Computed values

Calculations on Ta3NbCo4Ge4 (P-43m) (+1% uniaxial strain along [110], other dimensions held) with HSE06 yield a theoretical smallest direct gap of 1.957 eV, a total energy per atom referenced to zero strain of 1.704 meV per atom and a uniaxial stress (+ tensile, − compressive) of 3.611 GPa. With BLYP, we obtain for Ta2Nb2Ru (I4/mmm) a cell volume per atom of 18 Å^3/atom. Calculations on SrAg2GeCl6 (#146) with B3PW91 yield a theoretical smallest direct gap of 4.757 eV. Calculations on LaRhP (lanthanum rhodium phosphide) (#109) (uniaxially strained by -2.4% along [110], zero transverse strain) with PBEsol yield a theoretical VBM–CBM gap of 0.0 eV. In experiments on unstrained LaRhP (I41md), the band gap is 0 eV (a metal, no gap). Calculations on InGa3Sb4 (Cm) with PBEsol yield a lowest zone-center optical phonon frequency (negative if imaginary) of 35.65 1/cm. With SevenNet-0 (machine-learned potential), we obtain for Ta5Rh2 (I4/mmm) a Hill shear modulus of 24.00 GPa, an aggregate Young's modulus Y (VRH) of 69.37 GPa, an elastic modulus C11 of 227.6 GPa, an elastic modulus C12 of 209.1 GPa, an elastic modulus C13 of 193.9 GPa and an elastic modulus C33 of 238.6 GPa. With PET-OMAD-S (machine-learned potential), we obtain for SrPdTe (strontium palladium telluride) (#109) a cell volume per atom of 26 Å^3/atom. Calculations on Mg2GeSe4 (#227) (external pressure of 1.5 GPa) with TM yield a cell volume per atom of 22 Å^3/atom. Calculations on AuSbSn (#216) with LDA yield a lowest zone-center optical phonon frequency (negative if imaginary) of 95.83 1/cm. Calculations on silver telluride (#19) with PBEsol yield a bulk modulus B of 68 GPa. Experiment gives Ag2Te (monoclinic beta-Ag2Te, P21/c) a bulk modulus of 66.48 GPa (powder, 300 K, high-pressure XRD). With PET-MAD-S 1.6 (machine-learned potential), we obtain for ScPS2 (Cm) a lowest zone-center optical phonon frequency (negative if imaginary) of 93.20 1/cm. Calculations on Lu4N3 (lutetium nitride) (#139) (with the lattice vectors of Y4N3) with PBEsol yield a basal-plane ρe-ph at 300 K of 40.09 micro-ohm cm, a 300 K lattice-scattering resistivity along c of 47.96 micro-ohm cm, an electron-phonon coupling constant λ of 0.361 and an electron mean free path λ (300 K) of 5.747 nm. Calculations on TaAuAl (P-62m) with PBEsol yield a lowest zone-center optical phonon frequency (negative if imaginary) of 14.99 1/cm. Calculations on MgWSe4 (P2/c) with r2SCAN yield a density of states within about 0.4 eV of the Fermi energy of 0.219 states/eV per atom. Calculations on intermetallic TiPd7 (#225) ((001) in-plane biaxial strain of +1.5%) with PBEsol (remark: without LO-TO splitting) yield a highest optical phonon frequency at Γ of 238 1/cm. With WC, we obtain for intermetallic ScZrV2Bi2 (#107) a density of states within about 0.2 eV of the Fermi energy of 0.768 states/eV per atom.